Simulation summary

ScTaN2 (P63/mmc), (11-20) surface, 4.6 Å film; DFT-r2SCAN; work function 3.51 eV
InPd5Ge (No. 123), neutral Pd-on-In antisite defect (PdIn), 28-site supercell, all Δμ = 0 relative to the elemental phases; DFT-HSE06 (remark: doubtful: it includes the strain energy of another functional's geometry); formation energy 2.41 eV
ScZr9In2 (P4/mmm), Pb substituting for In, 1 in 4; DFT-r2SCAN; substitution energy 0.24 eV
Al2Ga4N5P (No. 8), neutral vacant N site (VN) (site 3 of 5), 36-site supercell, all Δμ = 0 relative to the elemental phases; r2SCAN+D4; formation energy 4.44 eV
PdTe2 (No. 205); DFT-r2SCAN; lattice constant a 6.653 Å
ZrHfCTe (No. 186), neutral Hf-on-Zr antisite defect (HfZr), periodic cell with 32 atoms; DFT-r2SCAN; mean outward shift of the defect site's first shell of neighbours -0.031 Å; largest shift of a host atom 0.031 Å
alpha-CoC4N6; DFT-r2SCAN; lattice constant a 6.739 Å; lattice constant b 6.749 Å; lattice constant c 7.082 Å; vs measured: a = 5.975, b = 7.043, c = 7.404 Å (123 K, diffraction, on the paper's own axes)
AlGa2BP4 (No. 156); DFT-HSE06; calculated widest gap near the Fermi level 1.440 eV; calculated gap between filled and empty levels 1.440 eV